Simulation summary

formula; space group; system; method; result; observed
NdRuB2; Pnma; -; GGA-PBE; "crystal density 8.30 g/cm³; formation energy with respect to competing phases 67 meV atom⁻¹; density of states at the Fermi level 0.84 per eV per atom"; -
cesium potassium thallium fluoride (Cs2KTlF6); Fm-3m; -; r²SCAN; "crystal density 4.99 g/cm³; formation energy with respect to competing phases -33 meV atom⁻¹; cohesive energy 3.64 eV atom⁻¹"; -
lithium tungsten fluoride (LiWF4); Cmmm; -; r2SCAN+U; volume per atom 12.1 Å3/atom; -
sodium zirconium nitride (Na2ZrN2); P-3m1; -; vdW-DF-cx; volume per atom 17.1 Å3/atom; -
barium manganese technetium oxide (Ba2MnTcO6); P-6m2; -; r2SCAN+U; "crystal density 6.08 g/cm³; formation energy with respect to competing phases 53 meV atom⁻¹"; -
YPd2Pt intermetallic; P4/mmm; -; r²SCAN; magnetic moment 0.00 μ_B/atom; -
ordered ZnSe0.5S0.5; P-4m2; -; r²SCAN; enthalpy of formation -0.91 eV atom⁻¹; -
rubidium nickel scandium fluoride (Rb2NiScF6); I4/mmm; -; r2SCAN+U; calculated band gap Eg 2.15 eV; -
Co9Ni4H3; R-3m; -; r²SCAN; volume per atom 9.1 Å3/atom; -
manganese iron oxide (Mn2Fe6O11); C2/m; -; r2SCAN+rVV10; "crystal density 5.10 g/cm³; formation energy with respect to competing phases 66 meV atom⁻¹; cohesive energy 5.31 eV atom⁻¹"; -
magnesiochromite (MgCr2O4); -; gap: HSE06, wavelength: 589, thickness: 500; an independent-particle absorption spectrum (r2SCAN+U, shifted to HSE06's gap); reciprocal dispersive power 35.7; -
Hf5GaTe2; I4/mcm; -; GGA-PBE; "crystal density 12.14 g/cm³; formation energy with respect to competing phases 80 meV atom⁻¹; cohesive energy 5.38 eV atom⁻¹; density of states at the Fermi level 0.72 per eV per atom"; -
Li2AuBi; Cmcm; -; r²SCAN; magnetic moment 0.00 μ_B/atom; -
S3O4Cl6; C2; -; r2SCAN+D4; formation energy with respect to competing phases 177 meV atom⁻¹; -
K2S; Fm-3m; -; PBEsol's bands and phonons, by Fröhlich's formula; Fröhlich coupling constant α of the more strongly coupled carrier 9.0; -
lithium copper telluride (LiCuTe2); Cmc2_1; treated as non-magnetic; r2SCAN+rVV10; calculated band gap Eg 0.00 eV; -
barium cobalt manganese oxide (Ba2CoMnO6); P2/c; -; PBEsol+DMFT at 600 K, paramagnetic; "largest equal-time local moment along one axis in DMFT 3.09 Bohr magnetons; maximum single-axis long-lived local moment of the paramagnetic phase from DMFT 2.9 Bohr magnetons; DMFT band gap in the paramagnetic phase 0.0 eV"; -
As2O3; P2_1; -; r2SCAN+D4; magnetic moment 0.00 μ_B/atom; -
silver iron oxide (AgFe5O8); R-3m; -; r2SCAN+U; enthalpy of formation -1.42 eV atom⁻¹; -
W7Ir11Zn2; Pmm2; -; GGA-PBE; shear modulus 162.9 GPa; -
Ba4MgSb2Te2; P-4m2; -; HSE; calculated band gap Eg 0.42 eV; -
cesium silver tantalum sulfide (CsAg2TaS4); I-42m; -; r²SCAN; ion-clamped dielectric constant (r²SCAN) 6.21; -
CdAlPS; Pmn2_1; -; r2SCANh; calculated smallest valence-to-conduction band separation at the same k-point 2.95 eV; -
half-Heusler HfPdSn; F-43m; -; GGA-PBEsol; volume per atom 20.7 Å3/atom; volume = 20.83 Å³/atom (diffraction)
cesium ruthenium oxide (Cs3Ru2O8); R-3m; -; r²SCAN; volume per atom 21.1 Å3/atom; -
SrFeH8; Cmcm; no spin; GGA-PBE; calculated smallest valence-to-conduction band separation at the same k-point 2.06 eV; -
sodium tantalum oxide (NaTaO3); Cmcm; -; r2SCAN+rVV10; "crystal density 7.21 g/cm³; cohesive energy 6.46 eV atom⁻¹"; NaTaO3 (perovskite type, Pnma): density = 7.119 g/cm³ (X-ray cell volume)
Li3TaS4; Pmn21; -; r²SCAN; "crystal density 3.14 g/cm³; cohesive energy 4.44 eV atom⁻¹"; -
Sc2MnGa8 intermetallic; P4/mmm; -; r²SCAN; volume per atom 16.7 Å3/atom; -
HfTi2Ni9 intermetallic; R-3m; -; GGA-PBE; magnetic moment 0.00 μ_B/atom; -
LiSc2Rh intermetallic; Fm-3m; -; r²SCAN; volume per atom 17.5 Å3/atom; -
Li2O2; P42/mnm; -; r²SCAN; magnetic moment 0.00 μ_B/atom; -